Computed values

formula & space group & case & functional & result & lab value \\
\hline
orthorhombic GeS & Pnma & - & rVV10 & density 3.913 g cm⁻³; mean distance to the closest neighbouring atom 2.487 Å; cell parameter a 10.81 Å; unit-cell edge length b 3.727 Å; c lattice constant 4.411 Å; ⟨d$_{NN}$⟩ (Ge site, 3-fold coordination) 2.488 Å & density 4.24 g/cm³ (orthorhombic, single crystal, calculated from X-ray cell), a = 10.44, b = 3.65, c = 4.3 Å (diffraction, on the paper's own axes) \\
HgPbSe$_2$ & P4mm, tetragonal & pressure: 2 GPa & rVV10 & density 8.608 g cm⁻³; mean distance to the closest neighbouring atom 2.844 Å & - \\
ordered Mg$_{0.5}$Zn$_{0.5}$SnO$_3$ & Pmc2$_1$, orthorhombic & - & DFT (PBE) & density 6.145 g cm⁻³; mean distance to the closest neighbouring atom 2.046 Å; cell parameter a 7.889 Å; unit-cell edge length b 5.350 Å; c lattice constant 5.418 Å; ⟨d$_{NN}$⟩ (Sn site, 6-fold coordination) 2.099 Å & - \\
RbSn2Sb3O12 & R-3 & - & DFT (r2SCAN) & density 4.857 g cm⁻³; mean distance to the closest neighbouring atom 1.952 Å; cell parameter a 9.033 Å; c lattice constant 25.55 Å; ⟨d$_{NN}$⟩ (Sb site, 4-fold coordination) 1.877 Å & - \\
La$_4$P$_2$Se$_3$ & P-6m2, hexagonal & - & DFT (PBE) & density 4.984 g cm⁻³; mean distance to the closest neighbouring atom 2.961 Å; cell parameter a 8.925 Å; c lattice constant 4.127 Å; ⟨d$_{NN}$⟩ (Se site, 4-fold coordination) 2.884 Å & - \\
Pb$_2$ZrRuO$_6$ & P4mm, tetragonal & - & DFT (PBE) & density 8.486 g cm⁻³; mean distance to the closest neighbouring atom 2.134 Å; cell parameter a 5.790 Å; c lattice constant 4.102 Å; d$_{avg}$ (Ru site to first-shell neighbours) 1.999 Å & - \\
Pt$_5$IrGe$_2$Si & Pm, monoclinic & - & DFT (PBE) & density 15.88 g cm⁻³; mean distance to the closest neighbouring atom 2.449 Å; unit-cell edge length b 3.727 Å; c lattice constant 6.495 Å; ⟨d$_{NN}$⟩ (Ir site, 4-fold coordination) 2.467 Å & - \\
MnPtPdNi & Pmmm, orthorhombic & - & DFT (PBEsol) & density 13.02 g cm⁻³; mean distance to the closest neighbouring atom 2.635 Å; cell parameter a 3.662 Å; unit-cell edge length b 3.789 Å; c lattice constant 3.816 Å; ⟨d$_{NN}$⟩ (Mn site, 12-fold coordination) 2.656 Å & - \\
Mg2Cd4S3Te3 & P3m1 & - & DFT (PBEsol) & density 4.722 g cm⁻³; mean distance to the closest neighbouring atom 2.592 Å; cell parameter a 4.322 Å; c lattice constant 21.25 Å; ⟨d$_{NN}$⟩ (Cd site, 4-fold coordination) 2.683 Å & - \\
otavite (cadmium carbonate) & R-3c, rhombohedral & - & DFT (r2SCAN) & density 4.944 g cm⁻³; mean distance to the closest neighbouring atom 1.494 Å; cell parameter a 4.964 Å; c lattice constant 16.29 Å; ⟨d$_{NN}$⟩ (Cd site, 6-fold coordination) 2.305 Å & density 5.0265 g/cm³ (calcite type (otavite), 299 K, X-ray diffraction), a = 4.96, c = 16.33 Å (G0_1 type) \\
SnSrTi$_2$O$_6$ & P4mm, tetragonal & - & DFT (PBE) & density 4.930 g cm⁻³; mean distance to the closest neighbouring atom 1.993 Å; cell parameter a 3.832 Å; c lattice constant 9.128 Å; ⟨d$_{NN}$⟩ (Sn site, 12-fold coordination) 2.868 Å & - \\
B3 lithium chloride & - & - & DFT (PBE) & density 1.673 g cm⁻³; mean distance to the closest neighbouring atom 2.391 Å; cell parameter a 5.522 Å; min. NN distance for Li 2.391 Å & LiCl (rock-salt, Fm-3m): density 2.07 g/cm³ \\